PBEsol predicts that Sn4GeS3Te2 (R3m) (+1% biaxial strain in the (0001) plane, other dimensions held) (remark: doubtful: the gap is so narrow that the bands may be crossed or inverted) has a computed lowest direct band-gap energy E_dir of 0.242 eV. PBEsol+D3(BJ) gives antimony selenoiodide (Pnma) (-0.5% uniaxial strain parallel to [100]) a computed lowest direct band-gap energy E_dir of 1.293 eV. PBE gives a free-standing 2D crystal of scandium(III) telluride (uniaxial strain ε_xx = -2%, x ∥ shortest lattice vector) a computed lowest direct band-gap energy E_dir of 0.933 eV. TASK predicts that CdZn₃Se₄ (P3m1) has a computed lowest direct band-gap energy E_dir of 2.231 eV. When CdZn3Se4 (alloy, F-43m) is measured, the band gap is 2.46 eV (film, 15 K, photoluminescence). HSE06 gives AlN (F-43m) (at 3 GPa) a computed lowest direct band-gap energy E_dir of 5.486 eV. As measured, AlN (F-43m) has a smallest direct gap of 5.93 eV (film, spectroscopic ellipsometry). GW (G₀W₀@PBE) predicts that lithium bismuthide (P6₃/mmc) (+2.4% uniaxial strain parallel to [11-20]) has a computed lowest direct band-gap energy E_dir of 1.391 eV. GLLB-SC predicts that GaAlB₂N₄ (Cm) has a computed lowest direct band-gap energy E_dir of 5.843 eV. HSE06@PBE gives K5Sr2As3 (I4/mmm) a computed lowest direct band-gap energy E_dir of 0.753 eV.